First-principles data

r2SCAN gives chalcopyrite MgSiAs2 (space group I-42d) an incompressibility of 66 GPa. r2SCAN+rVV10 gives Nb2Fe3Co (space group P63/mmc) an incompressibility of 167 GPa. r2SCAN gives Y₃₁TcAg₃₂ (space group Im3̄m, no. 229) an incompressibility of 72 GPa. r2SCAN gives Ba₂ZnTeO₆ (space group Fm3̄m, no. 225) an incompressibility of 133 GPa. When Ba2ZnTeO6 (12-layer polytype, R-3m) is measured, the bulk modulus is 108 GPa (powder, synchrotron X-ray diffraction in a diamond anvil cell with neon). r2SCAN+rVV10 predicts that Ca4FeNi2C5 (space group C2/m) has an incompressibility of 84 GPa. r2SCAN gives Ti₃Ge₂ (space group P4/mbm, no. 127) an incompressibility of 138 GPa. r2SCAN predicts that Ti₃FeNi₁₂ (space group P6̄m2, no. 187) has an incompressibility of 213 GPa. r2SCAN predicts that trizinc diarsenate (space group P2₁/c, no. 14) has an incompressibility of 74 GPa. r2SCAN+rVV10 gives indium sulphide (space group R3̄m, no. 166) an incompressibility of 41 GPa. Experiment gives In2S3 (I41/amd) a bulk modulus of 57 GPa (powder, 300 K, synchrotron X-ray diffraction in a diamond anvil cell). r2SCAN+rVV10 gives ordered GeTe₀.₅S₀.₅ (space group R3m, no. 160) an incompressibility of 39 GPa. r2SCAN+rVV10 gives Ni₆InTe₂ (space group I4̄m2, no. 119) an incompressibility of 127 GPa. r2SCAN+rVV10 gives Al2O3 (space group Cc) an incompressibility of 81 GPa. In the lab, Al2O3 (corundum, R-3c) shows a bulk modulus of 257 GPa (298 K, isothermal, K' fixed at 4). r2SCAN predicts that Y₂NiAlGe₅ (space group Amm2, no. 38) has an incompressibility of 89 GPa. r2SCAN+U gives ScMoO₄ (space group P2/c, no. 13) an incompressibility of 119 GPa. r2SCAN gives CsUVO₆ (space group P2₁/c, no. 14) an incompressibility of 40 GPa. r2SCAN predicts that L-antimony(III) oxide fluoride has an incompressibility of 17 GPa. r2SCAN predicts that MgV₅O₁₀ (space group P1̄, no. 2) has an incompressibility of 198 GPa. r2SCAN+U predicts that copper(II) aluminate (space group I4₁/amd, no. 141) has an incompressibility of 206 GPa. r2SCAN gives lithium aluminum diselenide (space group Pna2₁, no. 33) an incompressibility of 40 GPa. r2SCAN+U predicts that MgFe₂PdO₆ (space group R3, no. 146) has an incompressibility of 200 GPa. r2SCAN gives NaIrO2 (space group R-3m) an incompressibility of 132 GPa. r2SCAN gives Ba₂Fe₆O₁₁ (space group Pnnm, no. 58) an incompressibility of 100 GPa. r2SCAN predicts that delta-tantalum(III) nitride (space group Fm3̄m, no. 225) has an incompressibility of 354 GPa. Experiment gives TaN (phase not stated) a bulk modulus of 288 GPa. r2SCAN predicts that Ti4ZnGe7 (space group I-4m2) has an incompressibility of 119 GPa.